First-principles data

Within rev-vdW-DF2, orthorhombic palladium monogermanide is found to have a cell volume per atom of 16.3 Å³/atom. When it is measured, the volume is 15.75 Å³/atom (diffraction).

Within HSE06, Fe3C-type Pd₃Si is found to have a cell volume per atom of 14.5 Å³/atom.

inverse spinel cobalt ferrite (Imma, #74) was studied in B3LYP, where its cell volume per atom equals 10.7 Å³/atom.

CASN (Cc, #9) was studied in PBE, where its cell volume per atom equals 11.9 Å³/atom.

LaAuSb₂ (P4/nmm, #129) was studied in r²SCAN+D3, where its cell volume per atom equals 25.9 Å³/atom. Measurements on it find a volume of 25.66 Å³/atom (diffraction).

Within r²SCAN+D4, iridium is found to have a cell volume per atom of 14.1 Å³/atom. In the lab, Ir (Fm-3m) shows a volume of 14.15 Å³/atom (diffraction).

zirconium trichloride (P6₃/mcm, #193) was studied in HSE06, where its cell volume per atom equals 33.9 Å³/atom. Measurements on ZrCl3 (C2/m) find a volume of 40.84 Å³/atom (diffraction).

Within revTPSS, rhombohedral zinc germanate is found to have a cell volume per atom of 13.7 Å³/atom. Experimentally, it has a volume of 13.41 Å³/atom (diffraction).

Within revPBE+D3, Cs₄Ge(P₂Se₆)₂ (Pca2₁, #29) is found to have a cell volume per atom of 31.2 Å³/atom. When Cs4Ge(P2Se6)2 (Pca21) is measured, the volume is 32.01 Å³/atom (293 K, diffraction).

Within MS2, AgAsSe₂ (R3̄m, #166) is found to have a cell volume per atom of 20.8 Å³/atom. Measurements on it find a volume of 22.54 Å³/atom (diffraction).

LiZnP (F-43m) was studied in r²SCAN, where its cell volume per atom equals 15.5 Å³/atom. In the lab, LiZnP (F-43m) shows a volume of 16.08 Å³/atom (diffraction).

PbFCl-type strontium fluorochloride was studied in PBE0, where its cell volume per atom equals 20.0 Å³/atom. Measurements on SrClF (P4/nmm) find a volume of 19.74 Å³/atom (diffraction).

tetragonal cerium dicarbide was studied in r²SCAN-L, where its cell volume per atom equals 15.7 Å³/atom. As measured, it has a volume of 16.21 Å³/atom (diffraction).

BaNiF4 (Cmc21) was studied in r²SCAN+rVV10, where its cell volume per atom equals 14.1 Å³/atom. As measured, BaNiF4 (Cmc21) has a volume of 14.59 Å³/atom (296 K, diffraction).

Bi₂Mo₂O₉ (P2₁/c, #14) was studied in vdW-DF3-opt2, where its cell volume per atom equals 14.8 Å³/atom. Experimentally, Bi2Mo2O9 (P21/c) has a volume of 14.81 Å³/atom (diffraction).

Hf₃Ge₂ (P4/mbm, #127) was studied in MS2, where its cell volume per atom equals 18.2 Å³/atom.

Within r²SCAN+rVV10, Ni2P (P-62m) is found to have a cell volume per atom of 10.8 Å³/atom. Measurements on Ni2P (P-62m) find a volume of 11.17 Å³/atom (diffraction).

vacancy-ordered double perovskite Rb2TeBr6 (Fm-3m) was studied in PBEsol, where its cell volume per atom equals 34.2 Å³/atom.

Within HSE06+D3, L12 FePt₃ (Pm3̄m, #221) is found to have a cell volume per atom of 14.2 Å³/atom. Experimentally, it has a volume of 14.42 Å³/atom (diffraction).

Within optB86b-vdW, YbP (Fm-3m) is found to have a cell volume per atom of 21.6 Å³/atom. Experiment gives it a volume of 21.39 Å³/atom (diffraction).

Within optB88-vdW, Na₃Si₁₇ (Fd3̄m, #227) is found to have a cell volume per atom of 20.3 Å³/atom.

tetragonal zinc fluoride was studied in SCAN, where its cell volume per atom equals 11.4 Å³/atom. In experiments on it, the volume is 11.56 Å³/atom (diffraction).

filled skutterudite PrFe₄P₁₂ was studied in HSEsol, where its cell volume per atom equals 13.4 Å³/atom. In the lab, PrFe4P12 (Im-3) shows a volume of 14.03 Å³/atom (diffraction).

tetragonal PbTiO3 (P4mm) was studied in optB88-vdW, where its cell volume per atom equals 13.2 Å³/atom. In the lab, it shows a volume of 12.66 Å³/atom (90 K, diffraction).

α-zirconium (P6₃/mmc, #194) was studied in PBE+D3, where its cell volume per atom equals 22.4 Å³/atom. Experiment gives it a volume of 23.28 Å³/atom (diffraction).

Within HSE06, AgIO3 (Pca21) is found to have a cell volume per atom of 16.5 Å³/atom. In the lab, it shows a volume of 15.94 Å³/atom (diffraction).

Ba₂BiInS₅ (Cmc2₁, #36) was studied in revTPSS, where its cell volume per atom equals 27.4 Å³/atom. As measured, it has a volume of 27.36 Å³/atom (293 K, diffraction).

cubic europium titanate was studied in optB88-vdW, where its cell volume per atom equals 12.0 Å³/atom. Experimentally, it has a volume of 11.91 Å³/atom (diffraction).

Within r²SCANh, Mn₃B₄ (Immm, #71) is found to have a cell volume per atom of 8.3 Å³/atom. Experiment gives Mn3B4 (Immm) a volume of 8.24 Å³/atom (diffraction).

cesium silver antimony chloride double perovskite (Fm3̄m, #225) was studied in r²SCAN+rVV10, where its cell volume per atom equals 29.9 Å³/atom. In the lab, it shows a volume of 30.32 Å³/atom (213 K, diffraction).

Within r²SCAN0, cubic titanium hydride is found to have a cell volume per atom of 7.0 Å³/atom. As measured, it has a volume of 7.25 Å³/atom (diffraction).

Within LAK, palladosilicide (palladium silicide) is found to have a cell volume per atom of 14.8 Å³/atom. Experimentally, Pd2Si (P-62m) has a volume of 13.94 Å³/atom (diffraction).